Calculated properties

When B2 NiMn (Pm-3m) (-3% uniaxial strain along [111]) is calculated with GGA-PBEsol, the volume per atom is 11.7 Å³/atom. In experiments on unstrained NiMn (Pm-3m), the volume is 13.23 Å³/atom (diffraction).